Calculated properties

Q: What does HSE06 hybrid DFT give for the AgInSeS(11-1) surface (Cc) (top layer Ag, then S, from the bulk band edges)?
A: The electron affinity is 4.96 eV.

Task: estimate the HSE06 hybrid DFT result for the C₂₄H₂₀BNa(100) surface (I-42m) (top layer 2 H, then 2 H, 2 C, 2 H, 2 C, 2 C and 2 C, from the bulk band edges).
Answer: electron affinity 1.17 eV

Q: What does r²SCAN+rVV10 give for the (01-1) surface of CuC2NH2Br (P-1) (ending in H over Br, from the bulk band edges)?
A: The electron affinity is 3.66 eV.

Task: estimate the r2SCAN meta-GGA result for the clathrate-I Si(100) surface (top layer a half layer of Si, then 2 Si, from the bulk band edges).
Answer: electron affinity 4.17 eV
In the lab, Si (Fd-3m) shows an electron affinity of 3.83 eV ((100) face, angle-resolved UPS).

Task: estimate the HSE06 hybrid DFT result for the (100) surface of AgCuZrTe3 (C2/m) (ending in Cu over Te, from the bulk band edges).
Answer: electron affinity 4.28 eV

Q: What does HSE06 hybrid DFT give for the Cu₃POSe₃(001) surface (Cm) (top layer a half layer of Cu, then 2 Se, from the bulk band edges)?
A: The electron affinity is 3.52 eV.

Task: estimate the r2SCAN meta-GGA result for the β-LiGaO₂(100) surface (top layer LiGaO₂, then LiGaO₂, from the bulk band edges).
Answer: electron affinity 3.10 eV

Q: What does r²SCAN+rVV10 give for the C₆H₁₂Cl₂GeSe₂(110) surface (Cmc2₁) (top layer Cl, then Cl, Ge, H, CH₂, 2 H, H, C, CSe and H, from the bulk band edges)?
A: The electron affinity is 3.17 eV.

Q: What does HSE06 hybrid DFT give for the BaFe₂(P₂O₇)₂(001) surface (P-1) (top layer O, then PO, from the bulk band edges)?
A: The electron affinity is 6.74 eV.

Task: estimate the HSE06 hybrid DFT result for the NbF₄(001) surface (I4/mmm) (top layer F, then NbF₂, from the bulk band edges).
Answer: electron affinity 4.87 eV

Task: estimate the HSE06 hybrid DFT result for the thiospinel FeSc₂S₄(110) surface (top layer a half layer of ScS₂, then FeScS₂, from the bulk band edges).
Answer: electron affinity 4.23 eV

Task: estimate the r2SCAN meta-GGA result for the Ba₂CdB₆O₁₂(01-15) surface (R-3) (top layer O, then O and O, from the bulk band edges).
Answer: electron affinity 1.49 eV

Task: estimate the r²SCAN+rVV10 result for the Ag₃InGa₂Se₆(103) surface (I-4) (top layer 2 Se, then Se and 3 Ga, from the bulk band edges).
Answer: electron affinity 5.03 eV

Q: What does r2SCAN meta-GGA give for the SrMnAsF(102) surface (P4/nmm) (top layer MnF, then As, from the bulk band edges)?
A: The electron affinity is 2.48 eV.

Q: What does HSE06 hybrid DFT give for the SrSnSi₃O₉(11-20) surface (P-6c2) (top layer SiO₂, then O, from the bulk band edges)?
A: The electron affinity is 3.34 eV.

Q: What does r2SCAN meta-GGA give for the (111) surface of CuZrF6 (P-1) (ending in F over 2 F, from the bulk band edges)?
A: The electron affinity is 6.09 eV.

Q: What does HSE06 hybrid DFT give for the (11-20) surface of Cu3VTe3S (R3m) (ending in CuTe over CuVTeS, from the bulk band edges)?
A: The electron affinity is 3.51 eV.

Q: What does HSE06 hybrid DFT give for the (100) surface of BiCuO3 (Pnma) (ending in Bi over 2 O, from the bulk band edges)?
A: The electron affinity is 2.97 eV.

Q: What does r2SCAN meta-GGA give for the ordered ZnSn₀.₅Si₀.₅As₂(101) surface (I-42m) (top layer As, then Zn, from the bulk band edges)?
A: The electron affinity is 4.56 eV.

Q: What does r²SCAN+U give for the (001) surface of MgFe2O4 (Imma) (ending in half a plane of Fe2O4 over Fe, from the bulk band edges)?
A: The electron affinity is 5.97 eV.

Q: What does r2SCAN meta-GGA give for the pyroxene-type BiGaO₃(100) surface (top layer a half layer of O, then O and BiGa, from the bulk band edges)?
A: The electron affinity is 3.45 eV.

Task: estimate the r²SCAN+rVV10 result for the C₁₄H₈N₂O₆U(101) surface (P-1) (top layer a half layer of O₂H₂, then 2 H, from the bulk band edges).
Answer: electron affinity 4.25 eV

Task: estimate the r2SCAN meta-GGA result for the tetragonal Sr₂MgMoO₆(001) surface (top layer Sr₂O₂, then MgMoO₄, from the bulk band edges).
Answer: electron affinity 2.13 eV

Task: estimate the r2SCAN meta-GGA result for the Sr₄Zn₃F₁₄(10-10) surface (P-62m) (top layer Zn, then 2 F, from the bulk band edges).
Answer: electron affinity 1.82 eV

Q: What does HSE06 hybrid DFT give for the BaGe₂F₆(11-1) surface (C2/c) (top layer F, then Ge (out of GeF), F (out of GeF), F and Ge, from the bulk band edges)?
A: The electron affinity is 1.74 eV.

Q: What does HSE06 hybrid DFT give for the PdP₂O₆(210) surface (Pmna) (top layer a half layer of O, then PO, from the bulk band edges)?
A: The electron affinity is 5.21 eV.

Q: What does r2SCAN meta-GGA give for the AgPdRhO₄(001) surface (Imma) (top layer 2 O, then 2 Rh, from the bulk band edges)?
A: The electron affinity is 4.98 eV.

Task: estimate the HSE06 hybrid DFT result for the ErBi₂O₄Br(102) surface (P4/mmm) (top layer O, then O and Bi, from the bulk band edges) (remark: 4f levels left out).
Answer: electron affinity 3.97 eV

Task: estimate the HSE06 hybrid DFT result for the (130) surface of pinchite (Hg₅O₄Cl₂) (top layer Cl, then HgO₂, from the bulk band edges).
Answer: electron affinity 5.64 eV

Q: What does HSE06 hybrid DFT give for the Y₂WO₆(001) surface (P2₁2₁2₁) (top layer 2 O, then O, from the bulk band edges)?
A: The electron affinity is 4.15 eV.

Task: estimate the r2SCAN meta-GGA result for the Ba₂LaFe₃O₉(10-11) surface (P-3m1) (top layer Ba, then O, from the bulk band edges).
Answer: electron affinity 3.87 eV

Task: estimate the r2SCAN meta-GGA result for the NaMoSbO₅(100) surface (P2₁/c) (top layer O, then Na, from the bulk band edges).
Answer: electron affinity 3.38 eV